Calculated properties

[PBEsol] LaInS2 (R-3m): θD from the mean sound velocity = 227.7 K
[PBEsol] KLi2F3 (Immm): θD from the mean sound velocity = 476.4 K
[PBEsol] MoPdGeSi (Pmn2_1): θD from the mean sound velocity = 377.2 K
[PET-OMAD-S (machine-learned potential)] fluorite-type Al2Cu: θD from the mean sound velocity = 475.6 K; vs lab value: Al2Cu (I4/mcm): Debye temperature = 402 K (single crystal, from elastic constants, pulse-echo-overlap elastic constants at 4.2 K)
[PBEsol] HfReSn2S8 (C2/m): θD from the mean sound velocity = 243.9 K
[PBEsol] baddeleyite-type NbNO (P21/c): θD from the mean sound velocity = 665.7 K
[r²SCAN] LiRuCl6 (P-1): θD from the mean sound velocity = 232.1 K
[PBEsol] LuGa4N5 (I4/m): θD from the mean sound velocity = 572.6 K
[PBEsol] Al4N3P (P3m1): θD from the mean sound velocity = 711.4 K
[HSE06] NbB4 (Immm): θD from the mean sound velocity = 1026 K
[PBEsol] YAu2 (I4/mmm): θD from the mean sound velocity = 220.3 K
[PBEsol] HgBiAs (R3m): θD from the mean sound velocity = 122.5 K
[PBEsol] TiPdSi2 (Pmn2_1): θD from the mean sound velocity = 388.1 K
[PBEsol] MgCdZn3Se5 (R3m): θD from the mean sound velocity = 236.2 K
[HISS+SOC] MgInAlTe4 (I-4): θD from the mean sound velocity = 182.6 K
[PBEsol] Hf4NbWAl6 (C2/m): θD from the mean sound velocity = 336.4 K
[PBEsol] TiMo5AlAg (Pmm2): θD from the mean sound velocity = 421.3 K
[PBEsol] Ba2Zn4AlGaGe2 (Amm2): θD from the mean sound velocity = 301.8 K
[PBEsol] Cu2SiS3 (Imm2): θD from the mean sound velocity = 392.2 K
[r²SCAN] α-cadmium diphosphide: θD from the mean sound velocity = 315.4 K
[PBEsol] LuSbO3 (R3m): θD from the mean sound velocity = 261.2 K
[PBEsol] Ti2Ir (I4/mmm): θD from the mean sound velocity = 422.1 K
[HSE06] Be2CdZn2Te5 (I-4m2): θD from the mean sound velocity = 241.7 K
[PBEsol] Cs2KOI (P4/mmm): θD from the mean sound velocity = 159.8 K
[PBEsol] TaRhPt2 (P4/mmm): θD from the mean sound velocity = 373.1 K
[PBEsol] Au2ZnSnS3Se (P1): θD from the mean sound velocity = 177.3 K
[PET-OMAD-S (machine-learned potential)] Cd2SnO4 (C2/m): θD from the mean sound velocity = 288.0 K
[PET-OMAD-S+D3(BJ) (machine-learned potential)] Cs2SrZn2S4 (C2/m): θD from the mean sound velocity = 247.3 K
[HSE06] WRuCo2 (P4/mmm): θD from the mean sound velocity = 534.9 K
[CAM-B3LYP] SrCaMgS3 (C2/c): θD from the mean sound velocity = 412.9 K
[r²SCAN] LaCoPt2Al2 (Cccm): θD from the mean sound velocity = 347.6 K
[PET-MAD-S 1.6 (machine-learned potential)] LiCu2BiS4 (I-42m): θD from the mean sound velocity = 235.8 K